DFT results

Task: estimate the r²SCAN result for YbPdSb in Pnma.
Answer: volume 22.1 Å³/atom
When it is measured, the volume is 21.76 Å³/atom (diffraction).